Within DFT (PBE), Ga4SbN3 in P-43m is found to have a volume of 15.8 Å³/atom.

cristobalite-type BPO4 in I-4 was studied in DFT (PBEsol), where its volume equals 10.7 Å³/atom. Experimentally, it has a volume of 10.38 Å³/atom (diffraction).

Within DFT (PBE), alpha-Sn is found to have a volume of 36.8 Å³/atom. When it is measured, the volume is 34.19 Å³/atom (diffraction).

Within AM05, wurtzite GaN in P63mc (-1.5% biaxial strain in the (0001) plane) is found to have a volume of 11.1 Å³/atom. Experimentally, unstrained GaN (P63mc) has a volume of 11.52 Å³/atom (diffraction).